WMoN2 in P63/mmc; DFT (PBE); lattice constant a: 2.857 Å; lattice constant c: 11.54 Å; density: 12.54 g/cm³; mean distance to the nearest neighbour: 2.179 Å
hexagonal WO3 in P6/mmm, external pressure of 5 GPa; DFT (PBEsol); lattice constant a: 7.309 Å; lattice constant c: 3.768 Å; density: 6.625 g/cm³; mean distance to the nearest neighbour: 1.885 Å; shortest distance from O to its first shell of neighbours: 1.884 Å; longest distance from O to its first shell of neighbours: 1.887 Å; vs lab value: WO3 (P21/c) at ambient pressure: density = 7.16 g/cm³; WO3 (P6/mmm) at ambient pressure: a = 7.298, c = 3.899 Å (powder, diffraction)